| crystal | symmetry | system | functional | average volume per atom [Å³ per atom] | observed |
|---|---|---|---|---|---|
| Ga2SeS | P3m1 | - | DFT (LDA) | 22.0 | - |
| zinc sulphate (ZnSO4) | F-43m | at a pressure of 4.5 GPa | PET-OMat-S (machine-learned potential) | 19.1 | ZnSO4 (Pnma) at ambient pressure: volume 11.48 Å³/atom (diffraction) |
| Cu2PbP2Cl2 | Fmm2 | - | PBE+D3(BJ) | 22.0 | - |
| Ti2TaNbSi8 | Cm | -0.5% uniaxial strain along [001] | DFT-PBEsol | 14.2 | - |
| AlSc2N3 | I4/mmm | uniaxial strain ε = +2% along [110] | SevenNet-0+D3(BJ) (machine-learned potential) | 10.4 | - |
| ZnHgSe2 | R3m | - | PBE+D3(BJ) | 26.2 | - |
| KNbO3 | Amm2 | - | rSCAN | 13.0 | volume 12.94 Å³/atom (diffraction) |
| W2CoAl5 | P4/mmm | +0.5% uniaxial strain along [100] | MACE-MPA-0 (machine-learned potential) | 14.2 | - |
| Co3Ir3MoTi | P-4m2 | - | PET-MAD-S 1.6 (machine-learned potential) | 12.9 | - |
| YCuOS | Pmm2 | +2.4% biaxial strain in the (001) plane | MACE-MPA-0 (machine-learned potential) | 17.6 | - |
| Sn3S5Se | Cm | - | PET-OMat-S+D3(BJ) (machine-learned potential) | 23.4 | - |
| willemite-II silicon nitride | I-43d | - | r2SCAN+D4 | 9.5 | Si3N4 (P63/m): volume 10.39 Å³/atom (150 K, diffraction) |